Computed values

pyrite-type palladium diselenide, at 4 GPa | SG4 | volume 18 Å³/atom; vs experiment: PdSe2 (Pbca) at ambient pressure: volume 21.20 Å³/atom (diffraction)
Ag3LaSi2 (Cmmm, orthorhombic) | r2SCAN meta-GGA | volume 19 Å³/atom
Hf3Pd2Zn (P4mm, tetragonal) | r2SCAN+D3(BJ) | volume 18 Å³/atom
CGeY2 (R-3m, rhombohedral) | HSE06 hybrid DFT | volume 21 Å³/atom
ordered Si0.5Ge0.125Sn0.375 (Pmm2, orthorhombic), at 2 GPa | DFT (PBEsol) | volume 25 Å³/atom
BaO9Sr2Ti3 (P4/mmm, tetragonal) | HSE06 hybrid DFT | volume 12 Å³/atom
PdV (P2/m, monoclinic) | HSE06 hybrid DFT | volume 14 Å³/atom
MgS2Te4Zn5 (Cm, monoclinic) | r2SCAN meta-GGA | volume 26 Å³/atom
MnCo (Pmma), at 2 GPa | DFT (PBEsol) | volume 10 Å³/atom
CuPt2Zn (I4/mmm, tetragonal) | r2SCAN+SOC | volume 14 Å³/atom
ordered Si0.5Ge0.25Sn0.25 (R3m, rhombohedral), at 8 GPa | OFR2 | volume 22 Å³/atom
AgSSb (C2/m, monoclinic) | r2SCAN+D4+SOC | volume 24 Å³/atom
AgCo2Ni3 (P4/mmm, tetragonal), -1.5% biaxial strain in the (001) plane | r2SCAN meta-GGA | volume 12 Å³/atom
VMnIn2 (F-43m) | r2SCAN meta-GGA | volume 20 Å³/atom
BeCd3S2Se2 (R3m), +0.5% biaxial strain in the (10-10) plane | PET-MAD-S 1.6 (machine-learned potential) | volume 24 Å³/atom
CdMgSe2TeZn (Cm, monoclinic) | r2SCAN+rVV10 | volume 28 Å³/atom
MoP2 (C2/m) | BEEF-vdW | volume 15 Å³/atom
ordered Ba0.5Sr0.5Si4O9 (P312, trigonal) | r2SCAN meta-GGA | volume 12 Å³/atom
MgOSr3 (Pm-3m, cubic) | LAK | volume 30 Å³/atom
ordered Ga0.5Al0.5As0.5Sb0.5 (R3m, rhombohedral), -1% biaxial strain in the (0001) plane | optB88-vdW | volume 27 Å³/atom
Br4Cs2F2Se (I4/mmm, tetragonal) | r2SCAN+D3(BJ)-ATM | volume 32 Å³/atom
Ga2AlBN4 (P-42m), +1.5% biaxial strain in the (001) plane | r2SCAN meta-GGA | volume 10 Å³/atom
AlAuMg2Te4 (I-42m, tetragonal) | PET-OMAD-S (machine-learned potential) | volume 31 Å³/atom
CGe3Hf3Sn (P3m1, trigonal) | HISS+SOC | volume 25 Å³/atom
GeMo3Nb3Sn (R3, rhombohedral) | PET-MAD-S 1.6 (machine-learned potential) | volume 17 Å³/atom
wolframite-type ScTaO4 (P2/c), -1% uniaxial strain along [100] | r2SCAN+D3(BJ) | volume 12 Å³/atom
Cu2HfRb2S4 (C222, orthorhombic), +3% uniaxial strain along [001] | r2SCAN-L | volume 24 Å³/atom
AsF5Na2 (I4mm, tetragonal) | r2SCAN meta-GGA | volume 13 Å³/atom
δ1-molybdenum mononitride | revTPSS | volume 10 Å³/atom; vs experiment: MoN (P63mc): volume 10.01 Å³/atom (diffraction)
K2CaMgAs2 (P-4m2) | LAK | volume 30 Å³/atom
MgScZr2 (Pmm2, orthorhombic) | SevenNet-l3i5 (machine-learned potential) | volume 23 Å³/atom
ordered Ba0.5Ca0.5S (R-3m, rhombohedral) | HSE06 hybrid DFT | volume 28 Å³/atom